Calculated properties

DFT-LDA gives TaO (R-3m) (at 16 GPa) (remark: without LO-TO splitting) a highest zone-center phonon of 431 cm-1.
HISS gives tetragonal ZnAg2SiS4 (No. 82) (+0.8% uniaxial strain parallel to [110]) (remark: without LO-TO splitting) a highest zone-center phonon of 524 cm-1.
DFT (PBEsol) gives trigonal cadmium mercury zinc selenide CdHgZn2Se4 (No. 156) (shear strain of +4.5% between the [11-20] and [1-100] directions) (remark: without LO-TO splitting) a highest zone-center phonon of 223 cm-1.
DFT (PBEsol) predicts that Si-III (+2.4% uniaxial strain parallel to [111]) (remark: without LO-TO splitting) has a highest zone-center phonon of 446 cm-1. In experiments on unstrained Si (diamond cubic, Fd-3m), the highest zone-centre phonon is 520 cm⁻¹ (single crystal, micro-Raman).
DFT (r2SCAN) gives Zn4SSe3 (P3m1) (at 1.5 GPa) (remark: without LO-TO splitting) a highest zone-center phonon of 324 cm-1.
HSE06+D3(BJ) predicts that orthorhombic PdNO2Br6 (No. 65) (at p = 1.5 GPa) (remark: without LO-TO splitting) has a highest zone-center phonon of 2463 cm-1.
DFT-LDA gives Mg3Zr2 (R-3m) (remark: without LO-TO splitting) a highest zone-center phonon of 255 cm-1.
PET-OMat-S (machine-learned potential) gives LiLu2RuO6 (P21/c) (-2.4% uniaxial strain along [010]) (remark: without LO-TO splitting) a highest zone-center phonon of 665 cm-1.
PET-OMat-S (machine-learned potential) gives CaRu2P2 (I4/mmm) (on the lattice of YbRu2P2) (remark: without LO-TO splitting) a highest zone-center phonon of 420 cm-1.
DFT (r2SCAN) predicts that tetragonal Ti-In compound Ti3In (No. 139) (+2% uniaxial strain parallel to [001]) (remark: without LO-TO splitting) has a highest zone-center phonon of 273 cm-1.
DFT (PBEsol) gives monoclinic Ca-Ni-Zn-Al compound CaNi3ZnAl (No. 10) (remark: without LO-TO splitting) a highest zone-center phonon of 370 cm-1.
DFT (r2SCAN) gives TiRh2 (Cmmm) (+0.5% biaxial strain in the (001) plane) (remark: without LO-TO splitting) a highest zone-center phonon of 273 cm-1.